Calculated properties

orthorhombic GeTiO4 (space group Cmmm) by PBEsol -> formation energy -2.4 eV per atom
BiSb3Se2Te4, sheet, +0.5% uniaxial strain along a shortest lattice vector by PBEsol -> calculated smallest direct gap 0.923 eV
Eu2AgCuSb2 (space group P-6m2) by PBE (remark: doubtful) -> density of states within about 0.2 eV of the Fermi level 0.088 states/eV per atom, spin polarisation near the Fermi level 69.86 %
monoclinic InAl5Sb4As2 (space group Cm) by LDA -> volume 27 Å³ per atom
CaPbPt3O8 (space group R3m), +3% uniaxial strain along [11-20] by LDA -> energy relative to the unstrained cell 5.458 meV/atom, uniaxial stress, positive in tension 4.474 GPa
Ge5SSe2Te2 (space group P1) by HSE06 (remark: doubtful: it includes the strain energy of another functional's geometry) -> energy relative to the Cm order with 0% unlike pairs -13.21 meV/atom
tetragonal FeNiCo2 (space group I4/mmm) by PBEsol -> calculated band gap 0.0 eV
Dy2O2Te (space group I4/mmm) by PBE (remark: doubtful: the run may have ended in a false, metastable or unconverged electronic or spin state) -> volume 20 Å³ per atom [experiment: volume 19.09 Å³/atom (diffraction)]